Calculated properties

Formula; Space group; Case; Method; Remark; Result; measured
C2H6Cl5TaTe; #36; -; r2SCAN+D3(BJ); -; volume 17.5 Å^3/atom; volume 17.25 Å³/atom (100 K, diffraction)
FeB2; #191; -; PBEsol+DMFT; -; "long-time d-shell moment in the paramagnet (maximum over sites) 0.440 Bohr magnetons; maximum short-time (τ = 0) d-shell moment 1.701 Bohr magnetons; ratio of the quasiparticle effective mass to the band mass 1.504"; -
C3H6MoN2O6; #11; -; r2SCAN; doubtful: it includes the strain energy of another functional's geometry; formation enthalpy -0.57 eV per atom; -
Rb2NaFeBr6; #71; all spins aligned parallel; LDA+U; -; maximum atom-resolved spin moment 3.990 Bohr magnetons; -